- CaAl₂S₄ in I422: SG4 bulk modulus B 44 GPa
- IrGe in P213: DFT-LDA ΔHf -0.19 eV/atom; vs experimental value: IrGe (Pnma): formation enthalpy = -66.21 kJ/mol (direct synthesis calorimetry)